{"formula": "rhombohedral LaBi2AlO6", "sg": "R3", "case": "neutral V_{Bi} defect (site 1 of 2), 30 atoms/cell", "xc": "DFT-HSE06", "calculated largest Eg near the Fermi energy [eV]": 2.376, "calculated E_LUMO − E_HOMO [eV]": 0.000}
{"formula": "hexagonal Cr4InAlC2", "sg": "P-6m2", "case": "(11-20)-oriented surface, 7.2 Å thick layer", "xc": "DFT (LDA)", "remark": "doubtful: it includes the strain energy of another functional's geometry", "specific surface energy [J/m2]": 2.64}
{"formula": "SrBiO3", "sg": "R3", "xc": "DFT (LDA)", "remark": "doubtful", "hole conductivity effective mass (directional harmonic mean) [m_e]": 6.574}
{"formula": "monoclinic Y2OS2", "sg": "P21/c", "case": "(0 0 1)-oriented surface, 13.4 Å thick layer", "xc": "DFT-HSE06", "calculated Eg [eV]": 3.55}
{"formula": "tetragonal MnGaAl", "sg": "P42/mmc", "xc": "TM", "density of electronic states g(E) within roughly 0.4 eV on either side of the Fermi level [states/eV per atom]": 0.512, "DOS spin polarization near EF [%]": -10.09, "largest atomic spin magnetic moment [Bohr magnetons]": 1.804}
{"formula": "cubic W6PdIr", "sg": "Pm-3", "xc": "LAK", "average volume per atom [Å^3/atom]": 15.8}
{"formula": "PbSnS2", "sg": "Pmmn", "case": "(100) surface, 4.1 Å film", "xc": "PET-MAD-S 1.6 (machine-learned potential)", "specific surface energy [J/m2]": 0.17}
{"formula": "monoclinic KTlTe5", "sg": "Cm", "case": "Cs_{K} defect, substitution level 1/4", "xc": "DFT-HSE06", "calculated largest Eg near the Fermi energy [eV]": 0.688, "calculated E_LUMO − E_HOMO [eV]": 0.688}
{"formula": "orthorhombic Cs2ZnSi", "sg": "Cmcm", "case": "Ag_{Zn} defect, substitution level 1/8", "xc": "DFT-r2SCAN", "cell parameter a [Å]": 11.53, "unit-cell edge length b [Å]": 7.900, "c-axis lattice parameter [Å]": 6.711, "average nearest-neighbor distance at the 2-coordinate dopant site [Å]": 2.467, "change in cell volume per atom [%]": 0.311}
{"formula": "tetragonal Ba2IrO4", "sg": "I4/mmm", "case": "S_{O} defect (next to 1 Ir), substitution level 1/20", "xc": "DFT-r2SCAN", "density of electronic states g(E) within roughly 0.4 eV on either side of the Fermi level [states/eV per atom]": 0.475}
{"formula": "tetragonal Rh5Pt", "sg": "P4/mmm", "case": "(1 1 0)-oriented surface, 5.7 Å thick layer", "xc": "vdW-DF-cx", "WF [eV]": 4.97}
{"formula": "orthorhombic MgCdO2", "sg": "Pmmn", "xc": "DFT-PBEsol", "average volume per atom [Å^3/atom]": 11.2}
{"formula": "tetragonal Ta3Ru2Al", "sg": "P4/mmm", "case": "(1 1 0)-oriented surface, 6.3 Å thick layer", "xc": "DFT-r2SCAN", "density of electronic states g(E) within roughly 0.2 eV on either side of the Fermi level [states/eV per atom]": 0.681}
{"formula": "tetragonal ScTaGa", "sg": "P4/nmm", "case": "(0 0 1)-oriented surface, 14.9 Å thick layer", "xc": "r2SCAN+D3(BJ)-ATM", "WF [eV]": 3.57}
{"formula": "orthorhombic AgCNS", "sg": "Pnnm", "case": "Bi_{Ag} defect, substitution level 1/8", "xc": "HISS", "remark": "doubtful: the cell isn't fully relaxed", "calculated largest Eg near the Fermi energy [eV]": 2.330, "calculated E_LUMO − E_HOMO [eV]": 2.330, "expt.": "AgCNS (C2/c): band gap = 3.4 eV (powder, nanostructure, diffuse reflectance)"}
{"formula": "LaNiSi2", "case": "(11-20)-oriented film, around 8 Å in thickness, indices relative to the ordered structure's axes, outermost La exchanged for Y", "xc": "vdW-DF-cx", "density of electronic states g(E) within roughly 0.2 eV on either side of the Fermi level [states/eV per atom]": 0.433}